1. NiAgCu3 (R3m): TASK DOS near E_F (about ±0.2 eV) 0.440 states/eV per atom, near-E_F spin polarization -37.10 %, highest spin magnetic moment among all atomic sites 0.562 μB
2. orthorhombic La2PtCu (No. 38): MACE-MPA-0 (machine-learned potential) average volume per atom 25.5 Å³ per atom
3. AgP2 (P21/c): PET-OMat-S (machine-learned potential) average κ_L at 300 K 0.897 W/m·K, average lattice thermal conductivity of the isotopically pure crystal at 300 K 0.897 W/m·K [measured: thermal conductivity = 1.2 W/(m K) (polycrystal, 295 K, less the electrons' part, lattice part of the measured thermal conductivity)]
4. monoclinic B5P2AsBi2 (No. 5): r2SCAN+D3(BJ) orientationally averaged electronic relative permittivity ε_r,∞ 11.91, orientationally averaged refractive index in the long-wavelength limit 3.450